With r2SCAN, we obtain for Li7Co2O7 (P-31m) an energy above the lowest-energy combination of other phases of 43 meV per atom and a N(E_F) of 0.12 per eV per atom. With r2SCAN, we obtain for Ta2W2C3 (R-3m) an E_f of -0.37 eV/atom. With r²SCAN+rVV10, we obtain for CsInSnTe4 (I-4) a magnetic moment of 0.00 Bohr magnetons per atom. With r²SCAN+rVV10, we obtain for Ba5P4 (Cmce) a modulus of elasticity in shear of 20 GPa and a Young's modulus E of 51 GPa. With HSE06, we obtain for Li2MoO4 (Fd-3m) a calculated band gap of 5.47 eV. Calculations on K3LuBr6 (R3) with r²SCAN0 yield an E_f of -2.12 eV/atom. Calculations on MgCd(BF4)F3 (R-3) with r²SCAN+rVV10 yield an atomic volume of 11.6 Å³ per atom. With r2SCAN, we obtain for Hf2Mo3Os (P63/mmc) an atomic volume of 17.5 Å³ per atom. Calculations on CrTiF6 (P-1) with r²SCAN+U yield a modulus of elasticity in shear of 36.4 GPa and a Young's modulus E of 79.1 GPa. Calculations on Li3OI (P63/mmc) with PBE yield a volumetric mass density of 2.94 g/cm3, an energy above the lowest-energy combination of other phases of 81 meV per atom and a cohesive energy of 3.37 eV/atom. With PBE, we obtain for 1144-type KCaFe4As4 an atomic volume of 18.8 Å³ per atom. Calculations on 2H-MoTe2 (P63/mmc) with HSE06 yield a calculated direct gap E_g^dir of 1.41 eV. Measurements on it find a smallest direct gap of 1.06 eV (spectroscopic ellipsometry).